First-principles data

[PET-OMat-S (machine-learned potential)] Au4Ag intermetallic [I4/mmm] (remark: without LO-TO splitting): highest Γ-point phonon frequency = 143 cm-1
[SevenNet-0 (machine-learned potential)] ScCu2Ga4 intermetallic [R-3m] (remark: doubtful: it relaxed to a cell whose proportions differ from the given one's by over 8%; without LO-TO splitting): highest Γ-point phonon frequency = 212 cm-1
[HSE06] Nb2Co intermetallic [I4/mcm], -1.5% biaxial strain in the (110) plane (remark: without LO-TO splitting): highest Γ-point phonon frequency = 336 cm-1
[r2SCAN] sodium lithium zirconium selenide (NaLiZrSe3) [C2/m] (remark: without LO-TO splitting): highest Γ-point phonon frequency = 278 cm-1
[PBEsol] zinc(II) sulfide [P3m1], -1% biaxial strain in the (10-10) plane (remark: without LO-TO splitting): highest Γ-point phonon frequency = 344 cm-1 [experiment: unstrained ZnS (F-43m): highest zone-centre phonon 277.5 cm⁻¹ (16 K, Raman scattering)]
[PBEsol] C3 Si2 Zr1 [Imm2] (remark: without LO-TO splitting): highest Γ-point phonon frequency = 789 cm-1
[WC] BaSr intermetallic [Cmmm] (remark: without LO-TO splitting): highest Γ-point phonon frequency = 101 cm-1
[PBEsol] Ca2MgPd2 intermetallic [Immm], +0.8% biaxial strain in the (001) plane (remark: without LO-TO splitting): highest Γ-point phonon frequency = 278 cm-1
[r2SCAN] Ge12 Si3 Sn1 [P3m1], -1.5% biaxial strain in the (0001) plane (remark: without LO-TO splitting): highest Γ-point phonon frequency = 403 cm-1
[r2SCAN] aluminum scandium nitride (AlScN2) [C2/m], -1.5% biaxial strain in the (100) plane (remark: without LO-TO splitting): highest Γ-point phonon frequency = 807 cm-1
[HISS] Sc2CoIn intermetallic [P4/mmm], -1.5% biaxial strain in the (100) plane (remark: without LO-TO splitting): highest Γ-point phonon frequency = 278 cm-1
[HSE06] cubic caesium silver indium chloride (remark: without LO-TO splitting): highest Γ-point phonon frequency = 281 cm-1 [experiment: highest zone-centre phonon 298 cm⁻¹ (powder, Raman spectroscopy)]